Calculated properties

Crystal & Symmetry & System & Functional & Result & experiment \\
\hline
CuAuSn & I4/mmm & - & DFT-r2SCAN & bulk modulus K 104 GPa & - \\
Co$_{2}$P & #174 & - & DFT-r2SCAN & rigidity modulus 101 GPa; Young's modulus 263 GPa & - \\
Cr$_{3}$C$_{2}$(001) slab & #63 & - & r2SCAN+rVV10 & surface energy per unit area 2.55 J/m^2 & - \\
SrZnIn$_{3}$ & #107 & - & DFT-r2SCAN & E$_{form}$ -0.42 eV/atom & - \\
Ni$_{2}$MnGa & #139 & - & r2SCAN+rVV10 & E$_{form}$ -0.40 eV/atom & Ni2MnGa (Fm-3m): formation enthalpy -119 kJ/mol (give or take 0.04, by high-temperature direct reaction calorimetry) \\
ordered Ba$_{1.875}$Sr$_{0.125}$CuO$_{3}$ & #5 & - & r2SCAN+U & bulk modulus K 92 GPa & - \\
HfTaGe & #139 & - & DFT-r2SCAN & rigidity modulus 75 GPa; Young's modulus 196 GPa & - \\
Ca6Al2O & C2/m & (11-1) surface & r2SCAN+rVV10 & surface energy per unit area 0.81 J/m^2 & - \\